Calculated properties

Formula  Symmetry  System  Functional  Remark  Result  expt.
rhombohedral Co2GeLa(11-20) slab  R-3m  4.0 Å film  DFT-PBE  -  work function φ 3.35 eV  -
InGa2Sb3  P3m1  neutral Sb vacancy (next to 1 Ga and 3 In), 24-atom cell  DFT-PBE  -  avg. 1NN radial relaxation around the defect (+ outward, − inward) -0.265 angstrom; maximum host-atom displacement Δr_max 0.490 angstrom  -
monoclinic Pd2Se3Te  P21  -  PBE+rVV10L  doubtful: it includes the strain energy of another functional's geometry  formation enthalpy -0.27 eV per atom  -
tetragonal SeTeZn2  P-4m2  -  HSE06@PBE  -  computed largest E_g near the Fermi energy 1.684 eV; computed gap between the highest occupied and lowest unoccupied levels 1.684 eV  ZnSe0.5Te0.5 (alloy, F-43m): band gap 2.12 eV
triclinic manganese disulphide  P-1  -  PBE+D3(BJ)  doubtful: the gap is so narrow that the bands may be inverted  electron band mass 3.74 m_e  -
delta-molybdenum mononitride  P63mc  Sn substituting for Mo (site 2 of 2), 1 in 16  PET-OMat-S (machine-learned potential)  -  ΔE_sub 4.52 eV  -
orthorhombic CdO2S2Zn3  Amm2  -  r2SCAN+D3(BJ)  -  computed E_g 1.43 eV  -
vacancy-ordered double perovskite caesium hexachloroplumbate(IV)  Fm-3m  -  DFT-PBE  -  mean atomic volume 35.3 Å^3/atom  volume 31.39 Å³/atom (diffraction)
orthorhombic In2STe(110) slab  Pmn21  7.8 Å film  PBE0@PBE  -  E_vac − E_VBM 6.10 eV  -
orthorhombic AlAs2Ga2P  Imm2  neutral Al on the Ga site, 30-atom cell  PBE0@PBE  -  computed largest E_g near the Fermi energy 2.655 eV; computed gap between the highest occupied and lowest unoccupied levels 2.655 eV  -
tetragonal Co2NiSi6(100) slab  I4/mmm  5.6 Å film  DFT-PBEsol  doubtful: the cells may differ in a second way, such as a distortion that only some of them made, so their differences needn't come from the stated change  density of states within about 0.2 eV of the Fermi energy 0.437 states/eV per atom  -
orthorhombic AgPt2Zn  Pmmm  In substituting for Ag, under +1% of biaxial strain in the (100) plane ({100} on the underlying tetragonal axes), 1 in 8  vdW-DF-C09  -  density of states within about 0.4 eV of the Fermi energy 0.331 states/eV per atom  -